Calculated properties

Crystal	Symmetry	Case	Functional	Average volume per atom [Å3/atom]	measured
AlGa2NAs2	I-4m2, tetragonal	-	PBE	19.1	-
ZnGeO2	Cmc21	-	PBE	12.3	-
SnAu2La2As	P-6m2, hexagonal	-	CHGNet 0.3.0 (machine-learned potential)	25.4	-
Na4SeSO8	F222, orthorhombic	-	PBEsol	13.4	-
anti-CdI2-type Ta2C	-	-	PBEsol	13.6	volume 13.77 Å³/atom (293 K, diffraction)
CoPdGeSi	Pmn21	-	PBEsol	13.6	-
L11 CuPt	-	biaxial ε∥ = -1%, (0001) plane	BLYP	14.8	-
rock salt ScN	Fm-3m, cubic	-	MACE-MPA-0 (machine-learned potential)	11.5	volume 11.46 Å³/atom (diffraction)